Compound; Space group; System; Theory; Remark; Result; expt.
Mg5 O6 Zn1; R32; Cd atom occupying a Zn lattice site, 1 of 4 replaced; AM05; -; "calculated widest gap near the Fermi level 2.655 eV; calculated gap between filled and empty levels 2.655 eV"; -
Mg2CdO3; Cc; neutral Mg vacancy (site 2 of 2), 36-atom cell; DD-r2SCANH; doubtful; calculated widest gap near the Fermi level 1.665 eV; -
Ga4Al2P5As; P3m1; -; DD-RSH-CAM; -; "calculated widest gap near the Fermi level 2.084 eV; calculated gap between filled and empty levels 2.084 eV"; -
Ag1 F6 Na1 Tl2; R3; Br atom occupying a F lattice site (2-fold site), 1 of 18 replaced; DFT-HSE06; -; "calculated widest gap near the Fermi level 3.346 eV; calculated gap between filled and empty levels 3.346 eV"; -
ZnTe; F-43m; Rh substituting for Zn, 1 in 16; GW (G0W0@r2SCAN); doubtful; calculated widest gap near the Fermi level 0.998 eV; undoped ZnTe (F-43m): band gap 2.26 eV
Cd1 S1 Te2 Zn2; P3m1; Se atom occupying a S lattice site, 1 of 9 replaced; DFT-HSE06; -; "calculated widest gap near the Fermi level 1.634 eV; calculated gap between filled and empty levels 1.634 eV"; -
antifluorite lithia; -; Cd atom occupying a Li lattice site, doped with 3.85% cadmium; DFT-r2SCAN; doubtful: the cells may differ in a second way, such as a distortion that only some of them made, so their differences needn't come from the stated change; "calculated widest gap near the Fermi level 2.641 eV; calculated gap between filled and empty levels 0.479 eV"; undoped Li2O (Fm-3m): band gap 8.0 eV
O6 Sn1 Sr4; R-3c; Sb atom occupying a Sn lattice site, 1 of 4 replaced; LC-ωPBE; doubtful: the cell isn't fully relaxed; "calculated widest gap near the Fermi level 5.322 eV; calculated gap between filled and empty levels 5.322 eV; net spin moment of the cell 1 μB; largest spin moment on one atom 0.220 μB"; -
strontium hafnate (SrHfO3); R-3; neutral O-site vacancy, periodic cell with 30 atoms; PBE0; -; "calculated widest gap near the Fermi level 3.365 eV; calculated gap between filled and empty levels 2.830 eV"; undoped SrHfO3 (cubic perovskite, Pm-3m): band gap 6.1 eV
Mo3 Se5 Te3 W1; Pm; -; r2SCAN50; -; "calculated widest gap near the Fermi level 3.248 eV; calculated gap between filled and empty levels 3.248 eV"; -
Ag1 Cd1 Cu1 Se4 Si1; I-4; Zn atom occupying a Cd lattice site, 1 of 4 replaced; DFT-PBEsol; -; "calculated widest gap near the Fermi level 0.230 eV; calculated gap between filled and empty levels 0.230 eV"; -
N1 O2 Sr1 Ta1; P4mm; -; DFT-r2SCAN; -; "calculated widest gap near the Fermi level 1.505 eV; calculated gap between filled and empty levels 1.505 eV"; N1 O2 Sr1 Ta1 (alloy, I4/mcm): band gap 2.2 eV